Calculated properties

With r²SCAN, we obtain for the lutetium uranium oxide LuUO₄ [Fddd, no. 70] a bulk modulus of 186 GPa, a shear modulus of 87 GPa and a Young's modulus of 225 GPa.

With r²SCAN, we obtain for baddeleyite-type TiO₂ [P2₁/c, no. 14] a bulk modulus of 186 GPa, a shear modulus of 99 GPa and a Young's modulus of 251 GPa. Experimentally, TiO2 (P21/c) has a bulk modulus of 290 GPa (powder, high-pressure X-ray diffraction). Experimentally, TiO2 (rutile, P42/mnm) has a shear modulus of 109.48 GPa (single crystal, 298 K, Hill average from single-crystal constants, Brillouin scattering). Experimentally, TiO2 (tetragonal) has a Young's modulus of 283 GPa.

Calculations on the gallium chromium tungsten oxide GaCrWO₆ [P4₂nm, no. 102] with r2SCAN+U yield a bulk modulus of 230 GPa, a shear modulus of 114 GPa and a Young's modulus of 293 GPa.

With r2SCAN+rVV10, we obtain for the cesium lutetium selenide CsLu₅Se₈ [C2/m, no. 12] a bulk modulus of 42 GPa, a shear modulus of 25 GPa and a Young's modulus of 62 GPa.

With r2SCAN+U, we obtain for KUO3 [Pm-3m] a bulk modulus of 146 GPa and a shear modulus of 72 GPa.

With r²SCAN, we obtain for the calcium beryllium vanadium nitride CaBeVN₃ [P2₁, no. 4] a bulk modulus of 149 GPa, a shear modulus of 69 GPa and a Young's modulus of 180 GPa.

With r²SCAN, we obtain for intermetallic CsNi₃Sn₅ [P6/mmm, no. 191] a bulk modulus of 35 GPa, a shear modulus of 19 GPa and a Young's modulus of 47 GPa.

Calculations on intermetallic TiNbAl₆ [P4/mmm, no. 123] with r²SCAN yield a bulk modulus of 126 GPa, a shear modulus of 108 GPa and a Young's modulus of 251 GPa.